DFT results

α-SnSe (Pnma), +1.6% uniaxial strain along [100]; GW (G0W0@r²SCAN); computed smallest direct gap 1.409 eV [observed: unstrained SnSe (orthorhombic (GeS-type, Pnma)): smallest direct gap 1.07 eV (single crystal, 20 K, photoreflectance)]
ScNaSSe (R3m); SevenNet-l3i5 (machine-learned potential); volume per atom 24 A^3/atom